[revPBE] Cu2InAlO4 in P-3m1 (remark: doubtful): directional harmonic mean hole mass ⟨1/mh*⟩⁻¹ = 3.429 m0
[PET-OMat-S (machine-learned potential)] trigonal HfWCrC3 (hafnium tungsten chromium carbide) in P3m1: volume per atom = 10.5 Å³ per atom
[PBE] SrHg in Pm-3m: near-Fermi-level density of states (DOS, window half-width ≈ 0.2 eV) = 0.658 states/eV per atom, mean Fermi speed = 6.136 10⁵ m/s, VRH shear modulus G = 15.15 GPa, E_Hill = 38.44 GPa, elastic stiffness constant C11 = 44.20 GPa, elastic stiffness constant C12 = 19.48 GPa
[PBE+D3(BJ)] triclinic As2S3 in P-1, -2.25% uniaxial strain along [100]: volume per atom = 23.5 Å³ per atom [lab value: unstrained As2S3 (P-1): volume 24.42 Å³/atom (diffraction)]
[PBEsol] rhombohedral intermetallic FeCoNi2 in R3m, at 1.5 GPa: volume per atom = 10.7 Å³ per atom
[PET-OMat-S (machine-learned potential)] Na2LaBiSb in P4/nmm (remark: without LO-TO splitting): ω_max(Γ) = 279 cm^-1
[HSE06] stishovite (SiO2) in P4_2/mnm, at 12 GPa: computed smallest valence-to-conduction band gap at the same k-point = 7.865 eV [lab value: SiO2 (P42/mnm) at ambient pressure: optical gap 8.75 eV (single crystal, 290 K, optical absorption threshold)]
[r2SCAN] orthorhombic HfTiSe4 (hafnium titanium selenide) in Cmmm, at 6 GPa: volume per atom = 22.8 Å³ per atom